Benchmark for tetragonal Mo5Si3

### Lattice constant a
| source | value | notes |
|---|---|---|
| measured | 9.62 Å | pure, not carbon-stabilised |
| measured | 9.643 Å | D8m |
| HSE06 | 9.604 Å | calculated |
| PBE | 9.681 Å | calculated |
| r2SCAN+D3 | 9.6 Å | calculated |
| r2SCAN | 9.644 Å | calculated |
| vdW-DF2 | 9.852 Å | calculated |
| PBEsol | 9.609 Å | calculated |
| LDA | 9.555 Å | calculated |
| PBE0 | 9.597 Å | calculated |
| AM05 | 9.593 Å | calculated |
| vdW-DF-cx | 9.632 Å | calculated |
| LAK | 9.717 Å | calculated |
| SCAN | 9.609 Å | calculated |
| r2SCAN+D4 | 9.618 Å | calculated |
| HSE06+D3 | 9.494 Å | calculated |

### C12
| source | value | notes |
|---|---|---|
| measured | 174 GPa | single crystal |
| r2SCAN | 182 GPa | calculated |

### Density
| source | value | notes |
|---|---|---|
| measured | 8.24 g/cm³ | tetragonal |
| measured | 8.21 g/cm³ | tetragonal T1, from lattice constants, X-ray |
| measured | 8.12 g/cm³ | D8m |
| PBE | 8.12 g/cm³ | calculated |
| PBEsol | 8.326 g/cm³ | calculated |
| r2SCAN+rVV10 | 8.28 g/cm³ | calculated |
| r2SCAN | 8.23 g/cm³ | calculated |